First-principles data

[DFT (r2SCAN)] BeThO3 (Pm-3m): V/N = 9.7 Å³ per atom
[DFT (r2SCAN)] LiSrO (P4/nmm): V/N = 18.2 Å³ per atom
[DFT (r2SCAN)] MgZn2-type TmRu2, ISPIN = 1: V/N = 17.1 Å³ per atom
[DFT (r2SCAN)] HfTiNb2 (F-43m): V/N = 19.0 Å³ per atom
[DFT (LDA)] Y3GaC (Pm-3m): V/N = 21.6 Å³ per atom
[DFT (r2SCAN)] TlBi (R-3m): V/N = 31.8 Å³ per atom
[DFT (r2SCAN)] SiPS (Pnma): V/N = 21.5 Å³ per atom
[r²SCAN+rVV10] RaHfTe3 (Pnma): V/N = 35.0 Å³ per atom
[DFT (r2SCAN)] Li2HfTiRhIrGeSi (R3m): V/N = 14.1 Å³ per atom
[r²SCAN+rVV10] Zr(TeO3)2 (P21/c): V/N = 16.7 Å³ per atom
[DFT (r2SCAN)] ThNiSi (P63/mmc): V/N = 19.5 Å³ per atom
[DFT (r2SCAN)] V6CoGa (P-4m2): V/N = 12.8 Å³ per atom
[HSEsol] BaIn2Se4 (Fddd): V/N = 30.7 Å³ per atom
[DFT (r2SCAN)] half-Heusler TiFeSb: V/N = 18.0 Å³ per atom
[PBE0] SrGa2O4 (strontium gallate) (Pmmn): V/N = 12.6 Å³ per atom; vs measured: SrGa2O4 (P21/c): volume 14.42 Å³/atom (diffraction)
[hybrid DFT (HSE06)] Cu2ZnSiTe4 (I-4): V/N = 26.9 Å³ per atom
[r²SCAN+rVV10] ZnGaSnAs3 (P21): V/N = 24.1 Å³ per atom
[r²SCAN+rVV10] Cs4OF2 (Cmmm): V/N = 29.6 Å³ per atom
[r²SCAN+rVV10] Nb2Pb2Te (P4/nmm): V/N = 25.3 Å³ per atom
[DFT (r2SCAN)] Tl2AgAuGe2Te6 (C2/c): V/N = 33.5 Å³ per atom
[DFT (r2SCAN)] Mg2NTe (P63/mmc): V/N = 16.7 Å³ per atom
[DFT (r2SCAN)] InTa6S8 (P-3): V/N = 18.0 Å³ per atom
[r²SCAN+rVV10] Li2BaSn2Te4 (R-3m): V/N = 31.6 Å³ per atom
[DFT (r2SCAN)] Hf2ZrTiN4 (R-3m): V/N = 11.2 Å³ per atom
[r²SCAN+rVV10] Cu3AsS3 (R3c): V/N = 17.6 Å³ per atom
[r²SCAN+rVV10] Pb3MgSeS3 (I-43m): V/N = 24.8 Å³ per atom
[r²SCAN+rVV10] MAX-phase Zr2InN: V/N = 17.3 Å³ per atom
[r²SCAN+rVV10] CsIn2SbAs (Pnma): V/N = 31.9 Å³ per atom
[DFT (r2SCAN)] DyLuO2S (P3m1): V/N = 15.8 Å³ per atom
[DFT (r2SCAN)] TlInS2 (thallium indium disulfide) (I4cm): V/N = 26.2 Å³ per atom; vs measured: TlInS2 (P63/mmc): volume 23.63 Å³/atom (diffraction)
[hybrid DFT (HSE06)] In2AsP (Pna21): V/N = 27.0 Å³ per atom
[r²SCAN+rVV10] Cs2BeSnTe4 (Fddd): V/N = 40.6 Å³ per atom